{"formula": "CrMo2N6Ti3", "sg": "P-6", "case": "+1.5% biaxial strain in the (0001) plane", "xc": "SevenNet-0 (machine-learned potential)", "atomic volume [A^3/atom]": 11}
{"formula": "spinel CdIn2O4", "sg": "Fd-3m", "case": "+2.4% biaxial strain in the (001) plane", "xc": "HSE06@PBE", "calculated minimum direct band gap [eV]": 2.153}
{"formula": "Al2Ir", "sg": "P4/mmm", "xc": "PET-MAD-S 1.6 (machine-learned potential)", "atomic volume [A^3/atom]": 17}
{"formula": "HfNbSe4", "case": "2D slab, -0.5% uniaxial strain in its plane, at right angles to a shortest lattice vector", "xc": "WC", "work function φ [eV]": 5.1}
{"formula": "NiAs-type CuSn", "sg": "P6_3/mmc", "case": "+1% uniaxial strain along [0001]", "xc": "r2SCAN", "mean density of states in a window of roughly ±0.2 eV centred on E_F [states/eV per atom]": 0.304, "Fermi-surface average of v_F [10⁵ m/s]": 11.60, "elastic strain energy [meV per atom]": 0.936, "uniaxial stress σ (positive in tension) [GPa]": 1.488}
{"formula": "GeSe6Sn2", "sg": "P-31m", "case": "+1.2% biaxial strain in the (0001) plane", "xc": "r2SCAN+D3(BJ)", "unit cell dimension a [Å]": 6.576, "lattice constant c [Å]": 6.158, "theoretical density [g/cc]": 5.645, "mean distance to the closest neighbouring atom [Å]": 2.621, "minimum distance from Sn to its nearest neighbors [Å]": 2.715, "first-shell Sn bond distance (max.) [Å]": 2.715}
{"formula": "beta-Si3N4", "sg": "P63/m", "xc": "PBE+D3(BJ)", "hole eff. mass (directional harmonic avg.) [m₀]": 0.989}
{"formula": "HORb", "sg": "Cmcm", "case": "+1.5% shear strain between [010] and [001]", "xc": "optB86b-vdW", "conduction-band effective mass [m₀]": 0.44}
{"formula": "O7Sc2Sn2", "sg": "Fd-3m", "xc": "r2SCAN", "remark": "doubtful: it includes the strain energy of another functional's geometry", "enthalpy of formation [eV/atom]": -2.7}
{"formula": "TbAs", "sg": "Fm-3m", "case": "-2.25% biaxial strain in the (001) plane", "xc": "SevenNet-0 (machine-learned potential)", "elastic strain energy [meV per atom]": 14.06, "mean in-plane stress σ_∥ (positive = tensile) [GPa]": -4.276}
{"formula": "Si2Sn3", "sg": "R3m", "xc": "MACE-MPA-0 (machine-learned potential)", "lowest optical-branch frequency at the BZ center (negative for an imaginary mode) [cm^-1]": 26.85}
{"formula": "AlIrTh", "sg": "P-62m", "xc": "LAK", "mean density of states in a window of roughly ±0.2 eV centred on E_F [states/eV per atom]": 0.525}
{"formula": "Cr2O4Zn", "sg": "I4_1/amd", "case": "+2.25% biaxial strain in the (001) plane, other dimensions held", "xc": "PBEsol", "conduction-band effective mass [m₀]": 0.86}
{"formula": "NiPt", "sg": "P-6m2", "case": "+2.4% uniaxial strain along [0001]", "xc": "MEAM (force field)", "elastic strain energy [meV per atom]": 5.244, "uniaxial stress σ (positive in tension) [GPa]": 5.249}
{"formula": "O4SiZr", "sg": "F-43m", "xc": "LDA", "Poisson's ratio (Voigt–Reuss–Hill average)": 0.416, "isotropic aggregate V_P [km s⁻¹]": 7.861, "speed of sound (shear waves, polycrystal) [km s⁻¹]": 2.975, "Debye temperature from elastic wave velocities [K]": 354.1, "experimental value": "O4SiZr (phase not stated): Poisson's ratio = 0.25 (298 K); O4SiZr (zircon, I41/amd): transverse speed of sound = 4.828 km/s (single crystal, 298 K, Hill average from single-crystal elastic constants, ultrasonic pulse), Debye temperature = 725 K (derived from elastic constants); O4SiZr (zircon, metamict): longitudinal speed of sound = 8.308 km/s (single crystal, 298 K, metamict (radiation-damaged), Hill average from single-crystal elastic constants, ultrasonic pulse)"}
{"formula": "S5Se3Sn4", "sg": "Cm", "xc": "PBE", "remark": "doubtful", "hole eff. mass (directional harmonic avg.) [m₀]": 0.682}
{"formula": "B2 AlNi", "sg": "Pm-3m", "xc": "PBE", "atomic volume [A^3/atom]": 12, "experimental value": "volume = 11.96 Å³/atom (diffraction)"}
{"formula": "YGa4N5", "sg": "C2/m", "xc": "r2SCAN", "calculated minimum direct band gap [eV]": 2.030}
{"formula": "O2Si", "sg": "Imma", "xc": "HSE06@PBE", "calculated E_g [eV]": 7.2, "experimental value": "O2Si (phase not stated): band gap = 9.0 eV (indirect)"}
{"formula": "O8TiZr3", "sg": "I-42m", "case": "-1.5% biaxial strain in the (001) plane", "xc": "rigid-ion Morse (force field)", "elastic strain energy [meV per atom]": 10.16, "mean in-plane stress σ_∥ (positive = tensile) [GPa]": -9.953}
{"formula": "RbScFeN2", "sg": "P-4m2", "xc": "PBE", "remark": "not the ground state", "atomic volume [A^3/atom]": 19}
{"formula": "Co2FeNi", "sg": "P4/mmm", "case": "+0.5% biaxial strain in the (100) plane", "xc": "PET-OMat-S (machine-learned potential)", "atomic volume [A^3/atom]": 11}
{"formula": "GaP6Sb", "sg": "R3m", "case": "+2% biaxial strain in the (0001) plane", "xc": "PBEsol", "atomic volume [A^3/atom]": 19}
{"formula": "CdSeSn2Te2", "sg": "P3m1", "xc": "PET-OMat-S (machine-learned potential)", "remark": "without LO-TO splitting", "top zone-centre optical mode [cm^-1]": 144}